DFT results

| crystal | symmetry | system | functional | remark | highest optical phonon frequency at Γ [cm⁻¹] | experimental value |
|---|---|---|---|---|---|---|
| TaVSn | Imma | - | HSE | without LO-TO splitting | 414 | - |
| Ta3NbCo2 | Fmm2 | - | r²SCAN | without LO-TO splitting | 324 | - |
| MgIn2Te4 | I4/m | - | PET-OMAD-S (machine-learned potential) | without LO-TO splitting | 222 | - |
| Pb3Se4 | C2/m | - | PET-OMAD-S (machine-learned potential) | without LO-TO splitting | 147 | - |
| Cd4SSe2Te | R3m | - | GGA-PBEsol | without LO-TO splitting | 271 | - |
| α-FeSi2 | - | - | HSE | without LO-TO splitting | 581 | - |
| MgAg2GeSe4 | I-4 | - | r²SCAN | without LO-TO splitting | 279 | - |
| Sc3Zn2Ga | P-3m1 | (0001) in-plane biaxial strain of +0.8% | GGA-PBEsol | without LO-TO splitting | 239 | - |
| SrSi2-type BaSi2 | - | (001) in-plane biaxial strain of +1.2% | PET-OMat-S (machine-learned potential) | without LO-TO splitting | 324 | BaSi2 (orthorhombic, Pnma): highest zone-centre phonon 486 cm⁻¹ (film, Raman microscopy) |
| CdHgSeTe | R3m | +2% biaxial strain in the (0001) plane | GGA-PBEsol | without LO-TO splitting | 166 | - |
| NiPt3 | Pm-3m | at the lattice parameters of TaPt3 | GGA-PBEsol | without LO-TO splitting | 160 | - |
| CdMg4Se4Te | Imm2 | - | r²SCAN | without LO-TO splitting | 318 | - |
| CdHg3ZnSe5 | Imm2 | under an applied pressure of 4 GPa | Stillinger-Weber (force field) | without LO-TO splitting | 322 | - |
| MgHf3N4 | Pm-3m | applied [001]–[110] shear of +1.2% | r²SCAN | without LO-TO splitting | 548 | - |
| CdBe2S2Se | Imm2 | -0.8% strain applied along the [100] axis | r²SCAN | without LO-TO splitting | 560 | - |
| Ga6PSb5 | P3m1 | - | r²SCAN | without LO-TO splitting | 344 | - |
| orthorhombic MoB | - | (001) plane strained biaxially by +1.6%, remaining dimensions unchanged | GGA-PBEsol | without LO-TO splitting | 690 | - |
| Ti2MoGa | Fm-3m | - | GGA-PBEsol | without LO-TO splitting | 259 | - |
| Ta2W2Nb | I4mm | - | r²SCAN | without LO-TO splitting | 225 | - |
| NaYIn2Br6 | R3 | applied [0001]–[11-20] shear of +1.8% | r²SCAN | without LO-TO splitting | 190 | - |
| RbKCsTiOF5 | Imm2 | - | HSE | without LO-TO splitting | 888 | - |
| WMoSn | I4/mmm | - | HSE | without LO-TO splitting | 261 | - |
| BaCu2SiS4 | I-42m | - | GGA-PBEsol | without LO-TO splitting | 511 | - |
| L10 AuCu | - | under uniaxial strain of +2% in the [100] direction, other dimensions fixed | PET-OMAD-S (machine-learned potential) | without LO-TO splitting | 188 | - |
| SrCu3Ag2 | P6/mmm | - | SevenNet-0 (machine-learned potential) | without LO-TO splitting | 207 | - |
| MgSiF6 | R-3 | - | r²SCAN | without LO-TO splitting | 728 | - |
| Cs2CdTe2 | Ibam | - | GGA-PBEsol | without LO-TO splitting | 155 | - |
| Ge2Sn4SiC | Amm2 | - | GGA-PBEsol | without LO-TO splitting | 493 | - |
| TiV3C4 | Pmm2 | - | GFN1-xTB (tight binding) | without LO-TO splitting | 609 | - |
| h-BN | - | +0.75% strain applied along the [1-100] axis | LDA | without LO-TO splitting | 1380 | unstrained BN (hexagonal, P63/mmc): highest zone-centre phonon 1370 cm⁻¹ (Lorentz oscillator parameters from literature infrared data) |
| CaTlSbBr2Cl4 | C2 | -1.5% strain applied along the [001] axis | GGA-PBEsol | without LO-TO splitting | 236 | - |
| CuZnHgBTe4 | I-4 | - | GGA-PBEsol | without LO-TO splitting | 526 | - |